Li4La3Ge4 (Immm): theory against experiment

### Volume
| source | value | notes |
|---|---|---|
| DFT-PBE | 21.58 Å³/atom | calculated |
| r²SCAN+rVV10 | 21.28 Å³/atom | calculated |
| DFT (r2SCAN) | 21.52 Å³/atom | calculated |
| measured | 21.33 Å³/atom | 200 K, diffraction |